Task: estimate the r2SCAN+U result for LiTiF4 (space group I41md).
Answer: formation energy -3.51 eV per atom

Task: estimate the DFT-PBE result for Y2Ni17 (space group R-3m).
Answer: formation energy -0.20 eV per atom

Task: estimate the r2SCAN+rVV10 result for Ta3NbSe2 (space group P4mm).
Answer: formation energy -0.58 eV per atom

Q: What does DFT-r2SCAN give for W3BC (space group Cmcm)?
A: The formation energy is -0.15 eV per atom.

Task: estimate the r2SCAN+rVV10 result for Pd3I2O12 (space group C2).
Answer: formation energy -0.31 eV per atom

Task: estimate the DFT-r2SCAN result for CaN2 (space group I4/mmm).
Answer: formation energy -0.65 eV per atom

Q: What does HSEsol give for CsPbBr3 (space group Cmcm)?
A: The formation energy is -1.33 eV per atom.

Task: estimate the DFT-PBEsol result for TlInS2 (space group I4/mcm).
Answer: formation energy -0.51 eV per atom

Q: What does DFT-r2SCAN give for CsMn2Sb2 (space group P-3m1)?
A: The formation energy is -0.36 eV per atom.

Task: estimate the DFT-PBE result for Zr2Ta3Cl2 (space group P-4m2).
Answer: formation energy -0.58 eV per atom

Q: What does DFT-r2SCAN give for Mn2Pd4GaSb (space group R-3m)?
A: The formation energy is -0.51 eV per atom.

Q: What does DFT-r2SCAN give for CoNi4Zn2Al3 (space group P4/mmm) (non-spin-polarized)?
A: The formation energy is -0.47 eV per atom.

Task: estimate the DFT-PBE result for LaGaSi (space group I41md).
Answer: formation energy -0.72 eV per atom

Task: estimate the DFT-r2SCAN result for SmRhPb (space group P-62m).
Answer: formation energy -0.76 eV per atom

Q: What does DFT-PBE give for cubic perovskite SrFeO3 (space group Pm-3m)?
A: The formation energy is -1.99 eV per atom.

Task: estimate the DFT-r2SCAN result for Pb2Hg4CdF10 (space group P4/mmm).
Answer: formation energy -1.95 eV per atom

Task: estimate the DFT-r2SCAN result for BiCuSCl2 (space group Cmc21).
Answer: formation energy -0.73 eV per atom

Task: estimate the DFT-r2SCAN result for LiY2Pt (space group Fm-3m).
Answer: formation energy -0.70 eV per atom

Q: What does DFT-r2SCAN give for Ta2W3Os4 (space group Cmcm) (non-spin-polarized)?
A: The formation energy is 0.03 eV per atom.

Task: estimate the r2SCAN+rVV10 result for Sr2ZnN2 (space group I4/mmm).
Answer: formation energy -0.77 eV per atom

Task: estimate the HSE06+D3 result for Tl2Cu3Pd3O8 (space group C2/c).
Answer: formation energy -0.58 eV per atom

As measured, CuFeO2 (R-3m) has a formation enthalpy of -512.9 kJ/mol (298 K, Kubaschewski's thermochemical tables).
Task: estimate the DFT-r2SCAN result for delafossite CuFeO2 (space group R-3m).
Answer: formation energy -1.22 eV per atom

Task: estimate the DFT-r2SCAN result for Li2AgAsSe4 (space group I-4).
Answer: formation energy -0.59 eV per atom

Q: What does DFT-PBE give for Na2CdO2 (space group Ibam)?
A: The formation energy is -1.15 eV per atom.